{"compound": "BrCl₂Na₃", "space_group": "No. 139", "system": "+1% biaxial strain in the (110) plane", "method": "SevenNet-0 (machine-learned potential)", "energy relative to the unstrained cell [meV/atom]": 0.700, "mean in-plane stress, positive in tension [GPa]": 0.445}
{"compound": "Li4TiCO6", "space_group": "C2", "system": "-1% biaxial strain in the (001) plane", "method": "DFT-r2SCAN", "volume [Å³ per atom]": 9.9}
{"compound": "Li₃PS₂Se₂", "space_group": "No. 42", "system": "-3% uniaxial strain along [001]", "method": "rSCAN", "hole mass (harmonic mean over directions) [m_e]": 1.224}
{"compound": "Ge₂MgO₅Zr", "space_group": "No. 156", "system": "+0.75% biaxial strain in the (0001) plane", "method": "rVV10", "remark": "doubtful", "electron effective mass [electron masses]": 0.79}
{"compound": "AlIn₃O₆", "space_group": "No. 146", "system": "-1.6% biaxial strain in the (11-20) plane", "method": "SevenNet-l3i5 (machine-learned potential)", "volume [Å³ per atom]": 11.7}
{"compound": "Li6O2ClBr", "space_group": "P4/mmm", "method": "DFT (LDA)", "remark": "doubtful", "electron effective mass [electron masses]": 0.40}
{"compound": "Mn₃MoO₈", "space_group": "No. 10", "system": "+2% biaxial strain in the (001) plane, other dimensions held", "method": "DFT-PBE", "mean distance to the nearest neighbour [Å]": 1.931, "shortest distance from Mn to its first shell of neighbours [Å]": 1.896, "longest distance from Mn to its first shell of neighbours [Å]": 2.025}
{"compound": "Hg₂O₃Te", "space_group": "No. 28", "method": "MACE-MPA-0 (machine-learned potential)", "remark": "doubtful: it includes the strain energy of another functional's geometry", "formation energy [eV per atom]": -0.75}
{"compound": "cubic BaTiO3", "space_group": "Pm-3m", "system": "-0.5% uniaxial strain along [110]", "measured": "unstrained BaTiO3 (Pm-3m): volume = 13.61 Å³/atom (diffraction)", "method": "DFT-PBEsol", "volume [Å³ per atom]": 12.5}
{"compound": "FTaV", "space_group": "No. 8", "system": "+1% biaxial strain in the (001) plane", "method": "DFT (LDA)", "volume [Å³ per atom]": 13.1}
{"compound": "NiO₆RbV", "space_group": "No. 74", "method": "DFT (LDA)", "formation energy [eV per atom]": -1.56}
{"compound": "ClHg₂I", "space_group": "No. 107", "system": "+2% uniaxial strain along [110]", "method": "r²SCAN+D3(BJ)", "volume [Å³ per atom]": 32.6}
{"compound": "O₆Sr₂TiZr", "space_group": "No. 38", "method": "rigid-ion Morse (force field)", "remark": "doubtful", "bulk modulus [GPa]": 175}
{"compound": "NbW₆", "space_group": "No. 69", "method": "DFT-PBEsol", "volume [Å³ per atom]": 15.9}
{"compound": "AlGaNP", "space_group": "No. 156", "method": "DFT-PBEsol", "formation energy [eV per atom]": -0.41}
{"compound": "CO₄Si", "space_group": "No. 216", "method": "DFT-PBE", "remark": "doubtful", "hole mass (harmonic mean over directions) [m_e]": 1.458}
{"compound": "MoO₆Te", "space_group": "No. 11", "system": "on the lattice of WMoO6", "method": "DFT-HSE06", "computed band gap [eV]": 0.00}
{"compound": "Cu₂Se₄SnZn", "space_group": "No. 121", "system": "-0.8% biaxial strain in the (001) plane", "method": "DFT-PBEsol", "strain normal to the (001) plane [%]": 1.028}
{"compound": "BaH₆Li₂Sr", "space_group": "No. 123", "method": "DFT-PBE", "volume [Å³ per atom]": 12.0}
{"compound": "AsCu₆S₈Sb", "space_group": "No. 6", "system": "+2.4% biaxial strain in the (100) plane", "method": "DFT-PBE", "density of states within about 0.4 eV of the Fermi level [states/eV per atom]": 0.367, "energy relative to the unstrained cell [meV/atom]": 8.860, "mean in-plane stress, positive in tension [GPa]": 3.052}
{"compound": "rutile O₂Ti", "space_group": "No. 136", "system": "+2.4% biaxial strain in the (110) plane", "measured": "unstrained O2Ti (anatase, I41/amd): hole mass = 0.8 m_e (298 K)", "method": "DFT-PBEsol", "hole mass (harmonic mean over directions) [m_e]": 3.058}
{"compound": "B₅GaN₃Sb₃", "space_group": "No. 187", "method": "rev-vdW-DF2", "density of states within about 0.4 eV of the Fermi level [states/eV per atom]": 0.223}
{"compound": "alpha-N₄Si₃", "space_group": "No. 159", "system": "-1% biaxial strain in the (0001) plane", "measured": "unstrained N4Si3 (P31c): volume = 10.49 Å³/atom (diffraction)", "method": "GFN1-xTB (tight binding)", "volume [Å³ per atom]": 11.3}
{"compound": "S₂Zr", "space_group": "No. 186", "system": "on the lattice of SnS2", "method": "PBE+D3(BJ)", "mean distance to the nearest neighbour [Å]": 2.564, "mean distance from the Zr site to its 6 nearest neighbours [Å]": 2.564}